Crystal, Space group, Method, Remark, Result, experimental value
rock-salt AgBr, -, LDA, -, G_VRH 11.95 GPa; polycrystalline Young's modulus (Hill) 33.60 GPa; C11 94.74 GPa; C12 41.84 GPa; C44 6.56 GPa; polycrystalline Poisson's ratio ν (Hill average) 0.406, "shear modulus = 8.78 GPa (rock salt, single crystal, 300 K, Hill average of measured single-crystal constants, ultrasonic pulse), Young's modulus = 24.7 GPa, C11 = 56.3 GPa (bromyrite, single crystal, 299 K), C12 = 33 GPa (rock-salt, single crystal, 300 K), C44 = 7.2 GPa (300 K), Poisson's ratio = 0.398 (rock salt, 298 K, Hill average of single-crystal constants, ultrasonic pulse)"
Cu₂ZnSnSTeSe₂, P1, PET-OMat-S (machine-learned potential), -, G_VRH 23.56 GPa; polycrystalline Young's modulus (Hill) 61.88 GPa; maximum zone-centre vibrational frequency of the computational cell 280.1 cm-1; mixing enthalpy with respect to P1 Cu₂ZnSnSSe₃ and P1 Cu₂ZnSnSTe₃ 4.791 meV atom⁻¹, -
CaMgO₄, P2₁/c, MACE-MPA-0 (machine-learned potential), -, G_VRH 41.02 GPa; polycrystalline Young's modulus (Hill) 109.6 GPa; polycrystalline Poisson's ratio ν (Hill average) 0.336; polycrystalline P-wave velocity 7.348 km s⁻¹; shear sound speed (polycrystalline) 3.653 km s⁻¹; Debye characteristic temperature from elastic data 539.8 K, -
In₃Ga₂Al₃P₃N₅, Cm, PET-OMat-S (machine-learned potential), -, G_VRH 54.08 GPa; polycrystalline Young's modulus (Hill) 138.6 GPa; maximum zone-centre vibrational frequency of the computational cell 646.9 cm-1; mixing enthalpy with respect to Cm In₃Ga₂Al₃P₈ and Cm In₃Ga₂Al₃N₈ 200.9 meV atom⁻¹; polycrystalline Poisson's ratio ν (Hill average) 0.282; Vickers hardness predicted by an empirical model 8.167 GPa, -
ordered Cd₀.₂₅Hg₀.₂₅Zn₀.₅Se₀.₂₅S₀.₇₅, Pm, Stillinger-Weber (force field), -, G_VRH 29.44 GPa; polycrystalline Young's modulus (Hill) 77.72 GPa; maximum zone-centre vibrational frequency of the computational cell 434.2 cm-1; mixing enthalpy with respect to Pm CdHgZn₂S₄ and Pm CdHgZn₂Se₄ 12.98 meV atom⁻¹, -
zinc-blende InAs, -, PBE, doubtful, G_VRH 22.09 GPa; polycrystalline Young's modulus (Hill) 57.51 GPa; C11 67.59 GPa; C12 38.67 GPa; C44 29.35 GPa; polycrystalline Poisson's ratio ν (Hill average) 0.302, "shear modulus = 28 GPa, Young's modulus = 74 GPa, C11 = 84.4 GPa (cubic), C12 = 45.26 GPa (zinc blende, 300 K), C44 = 39.6 GPa (single crystal, 298 K, adiabatic), Poisson's ratio = 0.3"
MnFeNi₂, Pmmm, SevenNet-0 (machine-learned potential), not the ground state, G_VRH 52.84 GPa; polycrystalline Young's modulus (Hill) 137.5 GPa, -
Hf2ZrSi3N8, P1, PET-OMat-S (machine-learned potential), -, G_VRH 76.03 GPa; polycrystalline Young's modulus (Hill) 196.5 GPa; maximum zone-centre vibrational frequency of the computational cell 897.4 cm-1; mixing enthalpy with respect to R3 Hf₃Si₃N₈ and R3 Zr₃Si₃N₈ 0.228 meV atom⁻¹; polycrystalline Poisson's ratio ν (Hill average) 0.292; polycrystalline P-wave velocity 6.351 km s⁻¹, -
Sc2TaNbN4, P-6m2, PET-OMat-S (machine-learned potential), -, G_VRH 192.4 GPa; polycrystalline Young's modulus (Hill) 461.0 GPa; C11 527.9 GPa; C12 141.1 GPa; C13 116.3 GPa; C33 490.4 GPa, -
ordered Ta₀.₅Nb₀.₅B, Amm2, PET-OMAD-S (machine-learned potential), -, G_VRH 183.5 GPa; polycrystalline Young's modulus (Hill) 441.2 GPa; polycrystalline Poisson's ratio ν (Hill average) 0.203; polycrystalline P-wave velocity 6.694 km s⁻¹; shear sound speed (polycrystalline) 4.088 km s⁻¹; Debye characteristic temperature from elastic data 601.2 K, -
LiInO₂, R3̄m, MACE-MPA-0 (machine-learned potential), -, G_VRH 42.73 GPa; polycrystalline Young's modulus (Hill) 111.3 GPa; C11 219.6 GPa; C12 78.08 GPa; C13 34.87 GPa; C33 142.9 GPa, -
W₆C₅, C2/m, PET-OMat-S (machine-learned potential), -, G_VRH 172.9 GPa; polycrystalline Young's modulus (Hill) 445.2 GPa; polycrystalline Poisson's ratio ν (Hill average) 0.287; polycrystalline P-wave velocity 6.036 km s⁻¹; shear sound speed (polycrystalline) 3.298 km s⁻¹; Debye characteristic temperature from elastic data 491.7 K, -